DFT results

HSE06@PBE run on Ga4Al2P3As3 (space group P3m1), uniaxial [11-20] strain of +1% finished: computed band-gap energy = 1.51 eV
GGA-PBEsol run on PtCoO2 (space group R-3m), uniaxial strain ∥ [0001]: +3%, transverse dimensions constant finished: computed band-gap energy = 0.00 eV [observed: unstrained PtCoO2 (delafossite 3R, R-3m): band gap 0 eV (metallic, no gap)]
HSE run on Mo2STe3 (space group Imm2), under biaxial strain of +1% in the (010) plane finished: computed band-gap energy = 0.79 eV
HSE06@PBE run on AgInSTe (space group I212121), -2.25% uniaxial strain along [010] finished: computed band-gap energy = 0.96 eV
PBE+D3(BJ) run on AuInSn (space group I4mm), at the lattice parameters of CuInSn finished: computed band-gap energy = 0.00 eV
GGA-PBE run on Ta2VC3 (space group Immm), under biaxial strain of +1.2% in the (001) plane finished: computed band-gap energy = 0.00 eV
GGA-PBEsol run on Mn5CdSe (space group P4/mmm), under biaxial strain of -0.8% in the (001) plane finished: computed band-gap energy = 0.00 eV
GW (G0W0@PBE) run on BN (space group F-43m), at 1.5 GPa finished: computed band-gap energy = 6.06 eV [observed: BN (cubic, F-43m) at ambient pressure: band gap 6.0 eV (uncertainty 0.5 eV, X-ray emission spectra)]
PBEsol+D3(BJ) run on CdAs2 (space group I4122) finished: computed band-gap energy = 0.19 eV [observed: band gap 1.0 eV (298 K)]
PBE+D3(BJ) run on CuZnAlAs2 (space group Pmmm) finished: computed band-gap energy = 0.00 eV
GGA-PBEsol run on TiNbCN (space group R3m), at the lattice parameters of ZrNbCN finished: computed band-gap energy = 0.00 eV
GW (G0W0@PBE) run on cuprite Cu2O finished: computed band-gap energy = 1.01 eV [observed: band gap 2.1 eV (direct)]
r2SCAN+rVV10 run on MnFe2Co4Ni5 (space group Pmmm), uniaxial [001] strain of +1.2% finished: computed band-gap energy = 0.00 eV
GGA-PBEsol run on ZrSiC2 (space group P3m1), P3m1 order with 38% unlike pairs (remark: doubtful: the gap is so narrow that the bands may be crossed or inverted) finished: computed band-gap energy = 0.09 eV
HSE06@PBE run on Ruddlesden-Popper Ba2ZrO4 (space group I4/mmm) finished: computed band-gap energy = 4.96 eV
HSE06@PBE run on Mg3ZnO4 (space group Imm2), +2% uniaxial strain along [100], other dimensions held finished: computed band-gap energy = 3.99 eV
LDA (VWN) run on B2 CoAl finished: computed band-gap energy = 0.00 eV [observed: band gap 0 eV (metallic, no gap)]
PBE0@PBE run on zincblende BeO, under biaxial strain of -1.6% in the (111) plane finished: computed band-gap energy = 9.37 eV [observed: unstrained BeO (P63mc): band gap 10.6 eV]
HSE06@PBE run on Al6P5As (space group P3m1), at 2 GPa finished: computed band-gap energy = 1.93 eV
GGA-PBE run on MgPb (space group P4/mmm), +3.6% biaxial strain in the (001) plane, other dimensions held finished: computed band-gap energy = 0.00 eV
GGA-PBE run on Y2ScGaN4 (space group R-3m), at the lattice parameters of Y2ScInN4 finished: computed band-gap energy = 0.72 eV
PBE0 run on SnSiO4 (space group I-4), on the lattice of GeSiO4 finished: computed band-gap energy = 5.76 eV
GGA-PBE run on CaTiO3 (space group P4mm) finished: computed band-gap energy = 2.30 eV [observed: CaTiO3 (orthorhombic perovskite, Pnma): band gap 3.5 eV]
LDA run on FeCoNi2 (space group Pmm2), uniaxial [001] strain of +1% finished: computed band-gap energy = 0.00 eV